First-principles data

Within WC, the (110) alpha-CsCl surface (11.5 Å thick film) is found to have a calculated VBM–CBM gap of 4.6 eV. Experimentally, bulk CsCl (Pm-3m) has a band gap of 8.3 eV. the (11-20) CSi3 surface (R3m, no. 160) (6.8 Å thick film) was studied in PBE+D3, where its calculated VBM–CBM gap equals 0.0 eV. A 2D sheet of TiSSe (P6_3mc, no. 186) (layer count 1) was studied in optB88-vdW, where its calculated VBM–CBM gap equals 0.0 eV. Within PW91, the (311) body-centered cubic Nb surface (5.5 Å thick film) is found to have a calculated VBM–CBM gap of 0.0 eV. As measured, bulk Nb (Im-3m) has a band gap of 0 eV (a metal, no gap). Within GGA-PBEsol, the (010) HfZrO4 surface (Cmmm, no. 65) (13.8 Å thick film) is found to have a calculated VBM–CBM gap of 3.4 eV. Within r²SCAN, BaSc2B2O7 (R32, no. 155) is found to have a calculated VBM–CBM gap of 4.6 eV. A 2D sheet of LaI3 (R-3, no. 148) (layer count 2) was studied in PBE+D4, where its calculated VBM–CBM gap equals 3.1 eV. Experiment gives bulk LaI3 (Cmcm) a band gap of 3.3 eV. Within GGA-PBEsol, the (11-20) surface of In3AsSb2 (P3m1) (9.0 Å film) is found to have a calculated VBM–CBM gap of 0.7 eV. the (100) SnSiO4 surface (P-42_1m, no. 113) (8.9 Å thick film) was studied in HSE06@PBE, where its calculated VBM–CBM gap equals 3.7 eV. the (11-20) HgSnCO surface (R3m, no. 160) (7.2 Å thick film) was studied in r2SCANh, where its calculated VBM–CBM gap equals 1.4 eV. Within HSE, a 2D sheet of Hf4P2SeS3Cl2 is found to have a calculated VBM–CBM gap of 0.8 eV. Ba2SrSc2S6 (I4mm, no. 107) was studied in GGA-PBEsol, where its calculated VBM–CBM gap equals 1.0 eV. Within PW91, CdZnO2 (P4/mmm, no. 123) is found to have a calculated VBM–CBM gap of 0.0 eV. Within HSE, CsAg2Cl2I (P21/m) is found to have a calculated VBM–CBM gap of 3.5 eV. the (001) Bi2Se3 surface (Pnma, no. 62) (11.4 Å thick film) was studied in MS2, where its calculated VBM–CBM gap equals 1.2 eV. As measured, bulk Bi2Se3 (tetradymite, R-3m) has a band gap of 0.27 eV (298 K). Within r²SCAN, AlAg (R-3m) is found to have a calculated VBM–CBM gap of 0.0 eV. The (100) surface of MoCo2B4 (Immm) (7.6 Å film) was studied in r²SCAN, where its calculated VBM–CBM gap equals 0.0 eV. Within HSE06@PBE, the (11-20) CdZn2Se3 surface (P3m1, no. 156) (6.2 Å thick film) is found to have a calculated VBM–CBM gap of 2.6 eV. Hf2ZrSnTi4O16 (C2, no. 5) was studied in r²SCAN, where its calculated VBM–CBM gap equals 3.4 eV. Lu2VAsS8 (I-4m2, no. 119) was studied in GGA-PBE, where its calculated VBM–CBM gap equals 0.8 eV. Within DFT-LDA, the (11-20) SnGeSTe surface (R3m, no. 160) (6.2 Å thick film) is found to have a calculated VBM–CBM gap of 0.4 eV. CdSnGe2O7 (C2, no. 5) was studied in PBE+D3(BJ), where its calculated VBM–CBM gap equals 1.7 eV. Within HSE03, KLiTa2O6 (Pmm2, no. 25) is found to have a calculated VBM–CBM gap of 3.3 eV. the (010) In2AlN3 surface (Imm2, no. 44) (20.3 Å thick film) was studied in HSE06@PBE, where its calculated VBM–CBM gap equals 1.5 eV.